## FeTaTe3 in No. 11, two-dimensional (2D) nanosheet, 2 layers
r2SCAN+D3(BJ) results
magnetic moment: 0.4 μB per atom

## CuInAl4O8 in No. 216
r²SCAN results
lattice constant a: 8.219 Å

## RuRh2Ga3(10-10) slab in No. 164, 7.3 Å film
GGA-PBEsol results
surface energy: 2.2 J/m²

## Ir7SbSi10 in No. 1, far pair
SCAN+rVV10 results
remark: doubtful: the cells may differ in a second way, such as a distortion that only some of them made, so their differences needn't come from the stated change
density of states within about 0.4 eV of the Fermi level: 0.227 states/eV per atom

## NdIrSi3 in No. 107
r²SCAN results
magnetic moment: 0.6 μB per atom

## Rh2NiAl4 in No. 166
HISS results
computed band gap: 0.0 eV

## alpha-nickel(II) molybdate
r²SCAN results
largest spin moment on one atom: 1.649 μB
measured: ordered moment 1.62 μB (for Ni, 1.5 K, neutron powder diffraction)

## Ca5Bi3 in P63/mcm, Cd substituting for Bi, 1 in 12
r²SCAN results
density of states within about 0.4 eV of the Fermi level: 0.310 states/eV per atom

## MnCoPtGa(110) slab in No. 216, 6.3 Å film
PBEsol+DMFT results
largest lasting moment of a d shell in the paramagnet: 3.919 μB
largest instantaneous moment of a d shell: 4.016 μB

## Ga2PAs, (010) slab, about 14 Å thick ({11-20} on the underlying hexagonal axes), with Sb for the outermost As
DFT-LDA results
electron affinity: 4.4 eV

## Sc4Sb3Se in Pmm2
r²SCAN results
lattice constant a: 4.088 Å
lattice constant b: 6.821 Å
lattice constant c: 7.101 Å

## Ba2La2ZnW2O12 in No. 148
GGA-PBEsol results
computed widest gap near the Fermi level: 3.229 eV
computed gap between filled and empty levels: 3.229 eV
measured: band gap 3.75 eV (powder, diffuse reflectance)

## Pb4MgSe4S in No. 79
GGA-PBEsol results
hole mass (harmonic mean over directions): 0.202 m_e
energy of mixing from Pb4MgS5 and Pb4MgSe5 in the I4 structure: -1.708 meV/atom

## Nb4AuAlC2 in P-6m2, (11-20) surface, 7.8 Å film
WC results
density of states within about 0.2 eV of the Fermi level: 0.625 states/eV per atom

## CuMn2S4 in No. 141, Ge_Mn defect, 1 in 8
r²SCAN results
density of states within about 0.4 eV of the Fermi level: 0.373 states/eV per atom
spin polarisation near the Fermi level: 75.03 %
net spin moment of the cell: 24.35 μB
largest spin moment on one atom: 3.677 μB

## PtNi6 in R-3
r²SCAN results
density of states within about 0.4 eV of the Fermi level: 1.154 states/eV per atom
spin polarisation near the Fermi level: -75.11 %
largest spin moment on one atom: 0.821 μB

## NiTeS, V_Ni^{0} defect in a sheet, 36-atom cell
r2SCAN+rVV10 results
remark: doubtful
work function: 4.5 eV

## ZnPb3S4 in No. 221
r²SCAN results
computed band gap: 0.0 eV

## WTiSi2C4 in P3m1, (11-20) surface, 7.9 Å film
HSE results
computed band gap: 0.0 eV

## Mg2CdSe2Te(100) slab in No. 36, 19.6 Å film
HSEsol results
computed smallest direct gap: 2.883 eV

## BeHg3Te3S in No. 160
r²SCAN results
computed band gap: 0.6 eV

## KAuCl2 in No. 12
PET-OMat-S (machine-learned potential) results
formation energy: -1.3 eV per atom

## InGa3N2As2 in P3m1, neutral As vacancy (next to 1 Ga and 3 In), 32-atom cell
r²SCAN results
remark: doubtful
net spin moment of the cell: 0.092 μB
largest spin moment on one atom: 0.013 μB

## La6GeSe5 in No. 12, I_Se defect (site 3 of 3), 1 in 15
r²SCAN results
substitution energy: 2.0 eV

## MgSn7O8 in No. 107, Bi_Sn defect (site 4 of 7), 1 in 14
r2SCAN+D3(BJ) results
remark: doubtful
substitution energy: 1.3 eV

## ZnVF5 in No. 15, O_F defect (site 1 of 3), 5% O
HSE results
lattice constant a: 8.525 Å
lattice constant b: 6.180 Å
lattice constant c: 7.480 Å
mean distance from the doped site to its 3 nearest neighbours: 2.008 Å
change in volume per atom: -0.777 %

## Sc3Si2 in P4/mbm
r²SCAN results
lattice constant a: 7.006 Å
lattice constant c: 3.950 Å

## Cd4HgSe5(11-20) slab in No. 160, 8.6 Å film
GGA-PBEsol results
computed band gap: 1.1 eV

## ScCoPdAl in F-43m
GGA-PBEsol results
density of states within about 0.2 eV of the Fermi level: 0.682 states/eV per atom
mean Fermi velocity: 3.926 10⁵ m/s
spin polarisation near the Fermi level: -5.63 %
largest spin moment on one atom: 0.447 μB

## Sr3Pt4Zn4 in No. 71, V_Zn^{0} defect (3-fold site), 33-atom cell, from the pure elements
PET-MAD-S 1.6 (machine-learned potential) results
formation energy: 1.4 eV

## In8PCAs6 in No. 38, middle pair
GGA-PBEsol results
remark: doubtful: the reference from which the result counts may be unsound
interaction energy of the pair (negative for attraction): -0.099 eV

## La2Ir3RhSi4 in No. 115, Ir_Rh^{0} defect, 40-atom cell
LAK results
density of states within about 0.4 eV of the Fermi level: 0.348 states/eV per atom